Simulation summary

crystal, space group, case, functional, remark, result, experiment
Mg2Cd2STe3, C2, "Se replacing Te (site 2 of 2), substituted fraction x = 1/12", DD-r²SCANH, -, computed widest gap near the Fermi level 2.797 eV; computed gap between filled and empty levels 2.797 eV, -
BePbZn6S8, Cm, "neutral S vacancy defect (site 2 of 8), periodic cell with 32 atoms", PBE0, -, computed widest gap near the Fermi level 2.532 eV; computed gap between filled and empty levels 2.532 eV, -
Zn5S2Se3, Cm, -, DD-RSH-CAM, -, computed widest gap near the Fermi level 3.249 eV; computed gap between filled and empty levels 3.249 eV, "ZnS0.4Se0.6 (alloy, F-43m): band gap 2.83 eV (film, optical transmittance)"
NaAg3S2, Fd-3m, "Ni replacing Ag, substituted fraction x = 1/12", BLYP, doubtful, computed widest gap near the Fermi level 0.636 eV, -